First-principles data

## beta-NaHSO4, under +3.6% shear between [100] and [010]
r2SCAN meta-GGA results
theoretical band gap: 6.54 eV

## Zn2Ga3AlO8 in R-3m, +1.5% biaxial strain in the (0001) plane, other dimensions held
GGA-PBE results
theoretical band gap: 2.67 eV

## La2PtTiS6 in Fm-3m
r2SCAN meta-GGA results
theoretical band gap: 0.00 eV

## cubic TiSiO4 in F-43m, pressurized to 1.5 GPa
HSE06 hybrid DFT results
theoretical band gap: 5.99 eV

## tetragonal Al2Mg in I4/mmm, pressurized to 4 GPa
revPBE results
theoretical band gap: 0.00 eV

## tetragonal InPb2SbO6 in P4/mmm
HSE06@PBE results
theoretical band gap: 1.95 eV

## monoclinic InYSi2O7 in C2
MS2 results
theoretical band gap: 4.09 eV

## Ga3AlO6 in Cm, +3.6% uniaxial strain along [100], other dimensions held
HSE06@PBE results
theoretical band gap: 4.19 eV
expt.: Al0.5Ga1.5O3 (alloy, monoclinic beta, C2/m): band gap 5.15 eV (film, XPS energy loss onset)

## trigonal Rh3Si2 in P-3m1
r2SCAN meta-GGA results
theoretical band gap: 0.00 eV

## trigonal HfSiC2 in P3m1, +3% biaxial strain parallel to (0001)
HSE06@PBE results
theoretical band gap: 1.58 eV

## Sc2Se3 in Pnma, -1% biaxial strain in the (100) plane
PBE0 results
theoretical band gap: 1.70 eV
expt.: unstrained Sc2Se3 (Fddd): band gap 2.13 eV

## cubic ordered Sn0.375Si0.625 in P-43m, ε = +2.4% along [111], all other strain components zero
B3LYP results
theoretical band gap: 1.49 eV